Calculated properties

[GW (G0W0@PBE)] marcasite-type FeSe2 [Pnnm]: theoretical band gap = 0.68 eV; vs lab value: band gap 0.9 eV
[GGA-PBEsol] Ga2MgGeN4 [I-4] (remark: doubtful): hole mass (harmonic mean over directions) = 0.483 m_e
[GGA-PBEsol] AlBAs2 [P-4m2]: lowest optical phonon at the zone centre (negative if imaginary) = 115.8 cm⁻¹, mean lattice thermal conductivity at 300 K = 78.62 W/(m K), lattice thermal conductivity across the c axis at 300 K = 85.55 W/(m K), lattice thermal conductivity along the c axis at 300 K = 64.77 W/(m K), mean lattice thermal conductivity at 300 K with a single isotope of each element = 79.76 W/(m K)
[optB88-vdW] C15 Al2Ca: density of states within about 0.2 eV of the Fermi level = 0.476 states/eV per atom
[GGA-PBEsol] ordered Sn0.5Si0.5O2 [Cmmm], constrained to the SnGeO4 lattice: mean distance to the nearest neighbour = 1.893 Å, mean distance from the Si site to its 6 nearest neighbours = 1.882 Å
[GGA-PBEsol] Sn [P6_3/mmc]: elastic constant C33 = 82.78 GPa, elastic constant C44 = 19.12 GPa, Poisson's ratio (Hill average) = 0.276, Vickers hardness (empirical estimate) = 3.359 GPa, longitudinal speed of sound in a polycrystal = 3.567 km/s, transverse speed of sound in a polycrystal = 1.983 km/s; vs lab value: Sn (I41/amd): transverse speed of sound 1.67 km/s (293 K, isotropic solid); Sn (bct, I41/amd): Vickers hardness 5 kgf/mm² (annealed); Sn (phase not stated): longitudinal speed of sound 3.32 km/s (bulk (plate) velocity); Sn (tetragonal, I41/amd): Poisson's ratio 0.33 (298 K)
[GGA-PBEsol] cubic Sr2Si: volume = 35.8 Å³ per atom; vs lab value: Sr2Si (Pnma): volume 33.35 Å³/atom (diffraction)
[GGA-PBE] AlB2-type YB2: volume = 12.1 Å³ per atom; vs lab value: volume 11.98 Å³/atom (diffraction)
[PET-OMat-S (machine-learned potential)] TaSbS2 [P-6m2] (remark: without LO-TO splitting): highest zone-center phonon = 387 cm⁻¹
[GGA-PBEsol] cubic CoSe2: density of states within about 0.4 eV of the Fermi level = 0.716 states/eV per atom, shear modulus (Hill average) = 81.22 GPa, Young's modulus (Hill average) = 201.7 GPa, elastic constant C11 = 269.1 GPa, elastic constant C12 = 60.67 GPa, elastic constant C44 = 68.71 GPa
[GGA-PBEsol] α-quartz SiO2, (0001) biaxial strain, ε = -1% (remark: doubtful): hole mass (harmonic mean over directions) = 3.309 m_e
[DFT-LDA] ordered Sc0.5Al0.5N [P-4m2], (100) biaxial strain, ε = +1.5%: electron effective mass = 0.62 electron masses
[PET-OMAD-S (machine-learned potential)] GaBPSb [P3m1], +3% biaxial strain in the (0001) plane: volume = 19.9 Å³ per atom
[GGA-PBE] AgCuAl [F-43m]: volume = 17.4 Å³ per atom
[GGA-PBEsol] Al2CuAg [P3m1]: mean Fermi velocity = 8.567 10⁵ m/s, shear modulus (Hill average) = 30.51 GPa, Young's modulus (Hill average) = 83.66 GPa, elastic constant C11 = 146.8 GPa, elastic constant C12 = 86.18 GPa, elastic constant C13 = 78.08 GPa
[GGA-PBEsol] BeK4P2 [R-3m]: lowest optical phonon at the zone centre (negative if imaginary) = 54.78 cm⁻¹, mean lattice thermal conductivity at 300 K = 1.321 W/(m K), lattice thermal conductivity across the c axis at 300 K = 1.394 W/(m K), lattice thermal conductivity along the c axis at 300 K = 1.175 W/(m K), mean lattice thermal conductivity at 300 K with a single isotope of each element = 1.323 W/(m K)